| compound | space group | case | functional | remark | result | experimental value |
|---|---|---|---|---|---|---|
| Mo3Ir | Pm-3n | - | PBEsol | without LO-TO splitting | highest Γ-point phonon frequency 286 cm^-1 | - |
| AlBAs2 | P-4m2 | - | HSE06@PBE | - | calculated bandgap energy 1.32 eV | - |
| hexagonal close-packed Re | - | +2.4% equibiaxial strain in (0001) | PET-MAD-S 1.6 (machine-learned potential) | - | volume 15.2 Å^3/atom | unstrained Re (P63/mmc): volume 14.71 Å³/atom (diffraction) |
| anti-CdCl2-type Cs2O | R-3m | at 3 GPa | PBEsol | - | mh* (harmonic average over directions) 1.257 m_e; modulus of rigidity (Hill average) 10.08 GPa; Young's modulus (Voigt–Reuss–Hill average) 27.25 GPa; elastic tensor component C11 42.82 GPa; elastic tensor component C12 22.74 GPa | - |
| cubic TaAl | Pm-3m | - | WC | - | mean density of states in a window of roughly ±0.2 eV centred on EF 0.918 states/eV per atom | - |
| rhombohedral RbO3Br | R3m | - | r2SCAN | - | volume 17.9 Å^3/atom | - |
| B2 CoGa | - | - | LDA | - | volume 11.2 Å^3/atom | volume 11.92 Å³/atom (diffraction) |
| rock-salt SrTe | Fm-3m | - | WC | - | mh* (harmonic average over directions) 0.329 m_e | - |
| tetragonal Ti2CN | P4/mmm | superlattice with 1/1 periodicity | PBEsol | - | c-axis resistivity–mean free path product 8.995 10⁻¹⁶ Ω m² | - |
| rhombohedral NaYS2 | R-3m | - | LDA | - | volume 21.3 Å^3/atom | volume 22.49 Å³/atom (302 K, diffraction) |
| rhombohedral InGaN2 | R3m | - | PBEsol | - | modulus of rigidity (Hill average) 70.30 GPa; Young's modulus (Voigt–Reuss–Hill average) 183.0 GPa; elastic tensor component C11 260.8 GPa; elastic tensor component C12 99.29 GPa; elastic tensor component C13 87.05 GPa | - |
| blue gold (AuIn2) | - | - | PBE | - | elastic tensor component C44 19.26 GPa; VRH Poisson's ratio 0.347; longitudinal sound velocity vl (polycrystalline) 2.851 km s⁻¹; polycrystalline shear wave velocity 1.379 km s⁻¹; Debye characteristic temperature from elastic data 157.9 K | Debye temperature 187 K |
| rock-salt TiN | Fm-3m | - | PBEsol | - | mean density of states in a window of roughly ±0.2 eV centred on EF 0.404 states/eV per atom; ⟨vF⟩ 7.320 10⁵ m/s; modulus of rigidity (Hill average) 201.0 GPa; Young's modulus (Voigt–Reuss–Hill average) 493.1 GPa; elastic tensor component C11 641.8 GPa; elastic tensor component C12 130.5 GPa | shear modulus 173 GPa (Brillouin scattering), Young's modulus 450 GPa (298 K), C11 625 GPa (cubic), C12 165 GPa (cubic) |
| TaNbN | P4/nmm | - | PET-OMAD-S (machine-learned potential) | - | modulus of rigidity (Hill average) 95.54 GPa; Young's modulus (Voigt–Reuss–Hill average) 252.2 GPa; elastic tensor component C11 365.8 GPa; elastic tensor component C12 230.8 GPa; elastic tensor component C13 142.6 GPa; elastic tensor component C33 349.3 GPa | - |
| K4BeSb2 | R-3m | - | PET-OMat-S (machine-learned potential) | - | K0 13 GPa | - |
| TiHfCAs | P4/mmm | - | r2SCAN | - | ΔHf -0.49 eV/atom | - |